DFT results

CaTaO<sub>2</sub>N in #26, r2SCAN-optimized structure by HISS => calculated E<sub>g</sub> (direct) 3.25 eV; vs observed: CaTaO2N (orthorhombic perovskite, Pnma): band gap = 2.4 eV (powder, diffuse reflectance)
Tm2CdS4 in Fd-3m, on the r2SCAN structure by DD-r²SCANH (remark: 4f levels left out) => calculated E<sub>g</sub> (direct) 2.69 eV; vs observed: band gap = 2.4 eV (spinel)